Ga2Te2Se [Cc]
functional: r2SCAN+rVV10
G-modulus: 18.1 GPa
Young's modulus: 45.3 GPa
Poisson's ratio: 0.25
density: 5.36 g cm⁻³
bulk modulus B: 28.1 GPa
A_U: 0.69
lab value: Ga2Te2Se (defect zincblende, periodic 2D vacancy structures, F-43m): bulk modulus = 45 GPa (powder, 300 K, high-pressure X-ray diffraction in diamond anvil cell)

NiMoTi2 [P4/mmm]
functional: DFT-r2SCAN
G-modulus: 45.9 GPa
Young's modulus: 126 GPa
Poisson's ratio: 0.38
density: 7.13 g cm⁻³
bulk modulus B: 171 GPa
A_U: 0.79

Au2Rh2Sr3Ge4 [Immm]
functional: DFT-r2SCAN
unscreened Drude ħω_p: 3.03 eV
lowest of the three principal unscreened plasma energies: 2.09 eV
lowest plasmon frequency: 13.29 eV
−ε_1/ε_2 at 633 nm: 0.05
α_s (opaque sample): 48 %
visible light transmission (VLT) through a 10 nm film: 36 %

SnPbCd2Rb4 [Amm2]
functional: r2SCAN shifted to the HSE06 gap
calculated excess of the optical onset over the energy gap: 0.33 eV
direct absorption onset at α = 10 μm⁻¹: 1.56 eV
direct optical absorption coefficient α at λ = 589 nm: 61 per μm
maximum theoretical PV efficiency for a 0.5-micrometer-thick absorber (direct absorption only): 9.7 %

Rb2KAu3As2 [R-3m]
functional: r2SCAN+rVV10 shifted to the HSE06 gap
calculated excess of the optical onset over the energy gap: 0.19 eV
direct absorption onset at α = 10 μm⁻¹: 2.29 eV
direct optical absorption coefficient α at λ = 589 nm: 5.8 per μm
maximum theoretical PV efficiency for a 0.5-micrometer-thick absorber (direct absorption only): 22.3 %

ZrAu2Ge [P4/mmm]
functional: DFT-r2SCAN
volume-normalized absorption cross section of a small nanosphere in water (400–700 nm): 13 μm²/μm³
volume-normalized absorption cross section of a small nanosphere in water (700–1350 nm): 4.6 μm²/μm³

KVP2O7 [P21/c]
functional: r2SCAN+U
local magnetic moment on V: 1.53 Bohr magnetons

C20H10F8N2 [P21]
functional: r2SCAN+rVV10
atomic volume: 10 Å³ per atom

W2Nb [Fmmm]
functional: DFT-r2SCAN
resistivity–mean free path product along the worst axis: 9.97 ×10⁻¹⁶ Ω m²

NaCrSe2O8 [C2/m]
functional: DFT-r2SCAN
electric field gradient V_zz at Na: -0.90 ×10²¹ V/m²
Na quadrupolar asymmetry parameter η_Q: 0.71
Na quadrupolar coupling magnitude: 2.27 MHz
Na NQR frequency ν_NQR (highest line): 1.23 MHz
electric field gradient V_zz at Cr: -1.68 ×10²¹ V/m²
Cr quadrupolar asymmetry parameter η_Q: 0.46

Th2Ce3LaP6 [C2/m]
functional: r2SCAN+rVV10
atomic volume: 26 Å³ per atom

PdTlKBr6 [C2]
functional: DFT-HSE06
calculated minimum direct band gap: 2.14 eV
calculated E_gap with SO coupling: 2.04 eV
calculated direct band gap with SOC: 2.13 eV

C7H7KO6S [P-1]
functional: r2SCAN+rVV10 shifted to the HSE06 gap
refractive index at 589 nm in a direction 10° from the b axis: 1.54
n(589 nm) at 22° from the a axis: 1.80
refractive index at 589 nm for light polarized nearly perpendicular to the ab plane: 1.89

MgAgNaBr4 [Imma]
functional: r2SCAN+rVV10 shifted to the HSE06 gap
direct absorption onset at α = 1 μm⁻¹: 4.02 eV
calculated excess of the optical onset over the energy gap: 0.12 eV
direct absorption onset at α = 10 μm⁻¹: 5.25 eV
direct optical absorption coefficient α at λ = 589 nm: 0.00 per μm
maximum theoretical PV efficiency for a 0.5-micrometer-thick absorber (direct absorption only): 0.0 %

Cr3N2 [I4/mmm]
functional: DFT-HSE06
calculated band gap: 0.0 eV

C4H8ClN [P21/c]
functional: r2SCAN+rVV10
ΔE(VB1–VB2): 0.00 eV

Al5Au2Y [Immm]
functional: DFT-r2SCAN
electric field gradient V_zz at Y: 9.24 ×10²¹ V/m²
Y quadrupolar asymmetry parameter η_Q: 0.09

MgYSi [P-62m]
functional: DFT-r2SCAN
ε″ (interband, 0.5 eV): 30
ε″ (interband, 0.75 eV): 29
ε″ (interband, 1 eV): 17
ε″ (interband, 1.25 eV): 18
ε″ (interband, 1.5 eV): 13
ε″ (interband, 2 eV): 19

Ga3Pd2RhHf3 [P-6]
functional: DFT-r2SCAN
n(Ga 4s) per atom summed over filled states: 1.1
Ga 4s-band center vs. E_F (occupied states): -7.08 eV
n(Ga 4p) per atom summed over filled states: 2.4
Ga 4p-band center vs. E_F (occupied states): -3.09 eV

AgHoS2 [P41212]
functional: DFT-r2SCAN
electron density-of-states effective mass: 0.66 m_0
effective DOS N_c (T = 300 K): 1.3e+19 cm⁻³
CB1–CB2 separation: 0.00 eV
hole eff. mass: 1.2 m_0
effective hole mass for density of states calculations: 2.9 m_0
valence band effective density of states N_v at 300 K: 1.2e+20 cm⁻³

rock-salt titanium mononitride
functional: DFT-r2SCAN
average partial charge on titanium by Bader partitioning: 1.84 e
average partial charge on nitrogen by Bader partitioning: -1.84 e

MgK6S4 [P63mc]
functional: r2SCAN+rVV10 shifted to the HSE06 gap
n(0): 1.81
electronic part of the relative permittivity (ε_el): 3.28
index of refraction n for 589 nm light: 1.87
long-wavelength refractive-index anisotropy: 0.001
589 nm birefringence: 0.001
V_d: 18

C18H20N2S2 [P-1]
functional: r2SCAN+rVV10
effective electron mass at 4° to the a* axis: 3.4 m_0
electron effective mass at 4° from the b axis: 5.5 m_0
m_e* (2° from c*): 43 m_0

Zn4P6Se18 [C2/m]
functional: r2SCAN+rVV10
distance between the nearest phosphorus and selenium atoms: 2.16 Å
distance between the nearest zinc and selenium atoms: 2.43 Å